tetragonal Y$_{6}$Co$_{4}$NiPd in I4/mmm, no. 139 by r2SCAN -> E$_{form}$ -0.30 eV per atom
orthorhombic AuCu$_{3}$ in Pmm2, no. 25 by LDA -> E$_{form}$ 0.01 eV per atom; vs observed: AuCu3 (Pm-3m): formation enthalpy = -28.45 kJ/mol, or -0.07372 eV/atom (quoted from Orr)
orthorhombic LiZr$_{3}$ in Pmmn, no. 59 by r2SCAN -> E$_{form}$ 0.25 eV per atom
hexagonal Eu$_{2}$PdCuP$_{2}$ in P$\bar{6}$m2, no. 187 by HSE06 -> E$_{form}$ -1.07 eV per atom
Rb3Cr3Se2S4 in P1 by revTPSS (remark: doubtful: it includes the strain energy of another functional's geometry) -> E$_{form}$ -0.90 eV per atom
trigonal In$_{3}$Al$_{3}$Sb$_{2}$As$_{4}$ in P3m1, no. 156 by PBEsol -> E$_{form}$ -0.20 eV per atom
hexagonal HfScB$_{4}$ in P6/mmm, no. 191 by PBEsol -> E$_{form}$ -1.00 eV per atom
trigonal GeSi$_{10}$C in P3m1, no. 156 by PBEsol -> E$_{form}$ 0.17 eV per atom
Tl2MgF4 in I4/mmm by r2SCAN -> E$_{form}$ -2.74 eV per atom
r-BS in R$\bar{3}$m, no. 166 by rev-vdW-DF2 -> E$_{form}$ -0.52 eV per atom
Sr2HfSnO6 in C2/m by MACE-MPA-0 (machine-learned potential) -> E$_{form}$ -2.98 eV per atom
CaPbMo2O8 in I-4 by r2SCAN+rVV10 -> E$_{form}$ -2.39 eV per atom